DFT results

Task: estimate the r2SCAN result for the (20-1) face of RhZr<sub>2</sub>Ge<sub>2</sub> [#12].
Answer: surface energy 1.5 J/m²

Q: What does r2SCAN give for gamma-brass Zn<sub>8</sub>Au<sub>5</sub>?
A: The bulk modulus is 126 GPa.

Q: What does the study of doping limits (r²SCAN+rVV10, against HSE06's band edges) give for BeHg<sub>2</sub>Te<sub>3</sub> [#9]?
A: The p-type doping limit above the valence-band top is -0.42 eV and the n-type doping limit below the conduction-band bottom is 0.32 eV.

Q: What does r²SCAN+rVV10 give for the (101) surface of PrAuSb2 [P4/nmm]?
A: The surface energy is 0.9 J/m².

Task: estimate the the study of a defect in HSE06 (with r²SCAN+rVV10's lattice and size correction) result for a H<sub>i</sub> center in PtSiSb [#61].
Answer: formation energy of interstitial H⁺ at the valence-band top, from H2 gas, by HSE06 1.49 eV

Q: What does r²SCAN+rVV10 give for the (102) face of ZnCu<sub>2</sub>SiTe<sub>2</sub>S<sub>2</sub> [#1]?
A: The semilocal ionisation energy is 5.22 eV and the semilocal electron affinity is 3.67 eV.

Q: What does r2SCAN give for LiIrAl2 [Fm-3m]?
A: The net magnetic moment is 0.0 μB per atom.

Q: What does r2SCAN give for the (100) face of TiPbO<sub>4</sub> [#109]?
A: The adsorption energy of CO on a metal or metalloid ion is -0.38 eV.

Task: estimate the HSE06 result for TiSnO4 [Cmmm].
Answer: computed least direct gap 3.40 eV

Q: What does r2SCAN give for the (110) surface of β-brass (CuZn) [Pm-3m]?
A: The work function is 4.8 eV.

Task: estimate the LDA result for AlCuFe [#129] (compare: mixture).
Answer: volume in LDA 11.43 Å³ per atom, formation energy in LDA -0.194 eV per atom and largest moment on an atom in LDA 1.62 μB

Task: estimate the r2SCAN result for Mn<sub>2</sub>Sb<sub>2</sub>O<sub>7</sub> (manganese pyroantimonate) [#227].
Answer: computed least direct gap 0.59 eV

Q: What does the study of a defect in HSE06 (in r²SCAN+rVV10's lattice) give for a Ta<sub>In</sub> center in In<sub>2</sub>GeSe<sub>4</sub> [#12]?
A: The defect's deepest level by HSE06, from the nearer band edge is 0.15 eV.

Task: estimate the RPBE result for the (101) face of RhScGe [#62].
Answer: adsorption energy of H by RPBE -0.58 eV, adsorption energy of CO by RPBE -1.766 eV and adsorption energy of H less that of CO by RPBE 1.18 eV

Task: estimate the r2SCAN result for V2Fe7 [P-3m1].
Answer: formation energy -0.1 eV per atom

Q: What does r2SCAN give for the (210) face of PtNiSi<sub>2</sub> [#11] (ISPIN = 1)?
A: The work function is 5.2 eV.

Q: What does HSE06 give for sulvanite Cu3NbTe4 [P-43m]?
A: The computed least direct gap is 2.01 eV and the computed band gap with spin-orbit coupling is 1.41 eV.

Task: estimate the r2SCAN result for HfFe6Ge6 [P6/mmm].
Answer: volume 14 Å³ per atom
In experiments on HfFe6Ge6 (P6/mmm), the volume is 13.47 Å³/atom (diffraction).

Q: What does r²SCAN, for its lowest face give for orthorhombic gadolinium nickelate?
A: The surface energy is 1.39 J/m² and the work function is 5.87 eV.

Task: estimate the HSE06 result for K<sub>3</sub>NO<sub>4</sub> (potassium orthonitrate) [#62].
Answer: formation energy -1.0 eV per atom

Task: estimate the r2SCAN result for Ni6SiS2 [I-4m2].
Answer: density 6.79 g/cm³, energy above competing phases 29 meV/atom, cohesive energy 4.68 eV/atom and states at Fermi level 0.59 per eV per atom

Q: What does r2SCAN give for C38-type manganese aluminum germanide?
A: The bulk modulus is 110 GPa.

Task: estimate the RPBE result for the (001) face of In<sub>5</sub>RuGd [#123].
Answer: adsorption energy of H by RPBE 0.12 eV, adsorption energy of OH by RPBE -1.17 eV and adsorption energy of H less that of OH by RPBE 1.29 eV

Q: What does RPA, on RPBE's structures give for the (001) face of TaTiSe [#129] (sites: 1)?
A: The adsorption energy of H in the RPA is 1.01 eV.